compound & space group & system & functional & result & measured \\
\hline
HgCdS2 & P63mc & - & PBEsol & cell volume per atom 25.2 Å3/atom & - \\
ScInO$_{3}$ & R32, #155 & - & TPSS & harmonic average of the effective mass of holes over crystal directions 1.418 m₀ & - \\
B2 CoFe & - & (110) surface, slab thickness = 8.0 Å & PBEsol & work function Φ 4.17 eV & - \\
Mg$_{5}$ZnO$_{6}$ & C2/m, #12 & N$_\text{O}$ center (next to 5 Mg and 1 Zn), x_N = 8.33% & PBE & lattice constant a 15.71 angstrom; lattice parameter b 3.023 angstrom; cell parameter along the c axis 5.211 angstrom; doped-site bond distance d$_{avg}$, averaged over the 6 nearest neighbours 2.144 angstrom; change in average atomic volume 0.895 % & - \\
Hf3Zr3C2N4 & Pm & - & revTPSS & computed band gap E$_{g}$ 0.00 eV & - \\
VPt$_{3}$ & Pm$\bar{3}$m, #221 & (111) surface, slab thickness = 13.6 Å & PBE & mean nearest-neighbor separation 2.686 angstrom; slab thickness d between the centres of the outermost atoms 11.32 angstrom; minimum nearest-neighbour distance 2.597 angstrom & - \\
In$_{6}$AlAs$_{7}$ & P1, #1 & Ti$_\text{In}$ center (site 2 of 6), 1 of 12 replaced & r2SCAN & lattice constant a 4.261 angstrom; lattice parameter b 9.532 angstrom; cell parameter along the c axis 10.45 angstrom; doped-site bond distance d$_{avg}$, averaged over the 4 nearest neighbours 2.524 angstrom; change in average atomic volume -0.692 % & - \\
ZrNCl & R$\bar{3}$m, #166 & atomically thin sheet, thickness of 2 layers & rev-vdW-DF2 & computed band gap E$_{g}$ 1.83 eV & bulk ZrNCl (R-3m): band gap 3.0 eV \\